Calculated properties

- Al5 Ti1 (P6<sub>3</sub>22, #182): MS2 magnetic moment 0.2 μ_B/atom
- C2 Sc3 Te2 Y1 (P3m1, #156): DFT-r2SCAN ρ(300 K) 61 uOhm cm
- Mo1 Nb2 Pd1 (P4/mmm, #123): DFT-r2SCAN lowest q = 0 optical phonon frequency ν<sub>opt</sub> (minus sign if imaginary) 129.2 cm⁻¹
- Au1 Br1 Cl1 I1 Na4 (P2/m, #10), under uniaxial strain of +1.6% in the [001] direction, other dimensions fixed: DFT-PBEsol E(ε) − E(0) 0.739 meV/atom, uniaxial normal stress (compression negative) 0.546 GPa
- Mg1 Se4 W1 (P2/c, #13): DFT-PBEsol ΔH<sub>f</sub> -0.4 eV atom⁻¹
- Cd2HgS3 (Imm2): HSE06@PBE calculated VBM–CBM gap 1.4 eV
- Al1 In3 P2 Sb2 (Pmm2, #25), lattice parameters set to In<sub>3</sub>AlP<sub>2</sub>As<sub>2</sub> values: HSE12s calculated smallest direct gap 1.131 eV
- ZnPtNi2N (P4/mmm): DFT (LDA) mean density of states in a window of roughly ±0.4 eV centred on E<sub>F</sub> 0.676 states/eV per atom
- Ag1 Cu4 Sn1 (F-43m, #216): DFT-r2SCAN mean density of states in a window of roughly ±0.2 eV centred on E<sub>F</sub> 0.379 states/eV per atom, directionally averaged bare plasma frequency 6.776 eV, orientation-averaged ρλ product 9.404 10⁻¹⁶ Ω m²
- La2 O5 Te2 Zr2 (I4/mmm, #139), at 3 GPa: DFT-r2SCAN calculated VBM–CBM gap 1.1 eV
- Au1 Sb1 Sn1 (F-43m, #216): revTPSS mean density of states in a window of roughly ±0.2 eV centred on E<sub>F</sub> 0.350 states/eV per atom, average Fermi velocity 6.708 10⁵ m/s
- S2 Se4 Sn2 Ta1 (P3m1, #156): r²SCAN+rVV10 average volume per atom 24 A^3/atom
- VWSe2Te2 (P3m1): r²SCAN+rVV10 ΔH<sub>f</sub> -0.5 eV atom⁻¹
- β-As<sub>2</sub>Te<sub>3</sub>: CHGNet 0.3.0+D3(BJ) (machine-learned potential) average volume per atom 27 A^3/atom; vs measured: As2Te3 (C2/m): volume 28.47 Å³/atom (diffraction)
- CdZnS2 (P-4m2), +1.6% uniaxial strain along [001]: DFT-PBEsol (remark: without LO-TO splitting) highest-frequency Γ mode without LO–TO splitting 307 cm⁻¹
- Al1 Ga1 P2 (I-42d, #122), +3% isotropic strain within the (001) plane: DFT-r2SCAN average volume per atom 21 A^3/atom
- Cd2 Mn1 S3 (P6<sub>3</sub>mc, #186), +3% isotropic strain within the (11-20) plane: DFT-HSE06 (remark: not the ground state) unit cell dimension a 4.187 angstrom, lattice constant c 20.61 angstrom, crystal density 4.115 g/cm³, mean nearest-neighbour distance 2.522 angstrom, smallest first-neighbour distance of cadmium 2.556 angstrom, longest Cd–neighbour distance in the first coordination sphere 2.588 angstrom
- Cu8 Mn1 (I4/mmm, #139): rev-vdW-DF2 (remark: not the ground state) mean density of states in a window of roughly ±0.2 eV centred on E<sub>F</sub> 0.455 states/eV per atom, spin polarization near the Fermi level -40.66 %, max. atomic spin moment m<sub>s</sub> 3.526 μB
- Mg3BeP2O (P4/mmm): MACE-MPA-0 (machine-learned potential) elastic stiffness coefficient c<sub>11</sub> 107.7 GPa, elastic stiffness coefficient c<sub>12</sub> 47.52 GPa, elastic stiffness coefficient c<sub>13</sub> 42.86 GPa, elastic stiffness coefficient c<sub>33</sub> 219.3 GPa, elastic stiffness coefficient c<sub>44</sub> -14.27 GPa
- Hf2 Mo2 V1 (R-3m, #166), under uniaxial strain of +3.6% in the [11-20] direction, other dimensions fixed: PET-OMAD-S (machine-learned potential) (remark: without LO-TO splitting) highest-frequency Γ mode without LO–TO splitting 214 cm⁻¹
- C1 Si3 (P-3m1, #164), uniaxial strain ε = +3% along [11-20]: DFT-r2SCAN (remark: without LO-TO splitting) highest-frequency Γ mode without LO–TO splitting 741 cm⁻¹
- hexagonal Ni<sub>3</sub>Sn: HSE12 mean density of states in a window of roughly ±0.4 eV centred on E<sub>F</sub> 0.309 states/eV per atom
- hcp Rh (P63/mmc): DFT-HSE06 (remark: doubtful) average Fermi velocity 4.741 10⁵ m/s
- Al1 In1 La2 (P4/mmm, #123): DFT-HSE06 mean density of states in a window of roughly ±0.2 eV centred on E<sub>F</sub> 0.311 states/eV per atom, average Fermi velocity 5.092 10⁵ m/s, Hill-averaged shear modulus G<sub>H</sub> 29.88 GPa, Hill-averaged Young's modulus 75.37 GPa, elastic stiffness coefficient c<sub>11</sub> 71.87 GPa, elastic stiffness coefficient c<sub>12</sub> 43.20 GPa
- HgZn3Se4 (P3m1): DFT-r2SCAN (remark: without LO-TO splitting) highest-frequency Γ mode without LO–TO splitting 233 cm⁻¹
- Ba2 Lu1 O6 P1 (Fm-3m, #225): MACE-MPA-0+D3(BJ) (machine-learned potential) average volume per atom 13 A^3/atom
- InBSb2 (P-4m2), +1% uniaxial strain along [100]: DFT-r2SCAN (remark: without LO-TO splitting) highest-frequency Γ mode without LO–TO splitting 497 cm⁻¹
- Bi1 Sb1 Te3 (P2/m, #10), at 0.5 GPa: PET-OMAD-S+D3(BJ) (machine-learned potential) average volume per atom 30 A^3/atom
- rocksalt ZnO (Fm-3m, #225): vdW-DF-cx calculated VBM–CBM gap 1.0 eV; vs measured: ZnO (P63mc): band gap 3.3 eV (298 K)
- Mo8 Nb1 Ta1 (Cmmm, #65), +2% isotropic strain within the (001) plane: MACE-MPA-0 (machine-learned potential) E(ε) − E(0) 15.57 meV/atom, average in-plane stress (σ<sub>xx</sub> + σ<sub>yy</sub>)/2 (tensile > 0) 7.459 GPa
- Na2AlGaS3Te (P1): DFT-PBEsol average volume per atom 25 A^3/atom
- Hg2 Li2 P1 Sb1 (R3m, #160), lattice parameters set to Li<sub>2</sub>Cd<sub>2</sub>PSb values: SevenNet-0 (machine-learned potential) lowest q = 0 optical phonon frequency ν<sub>opt</sub> (minus sign if imaginary) 26.02 cm⁻¹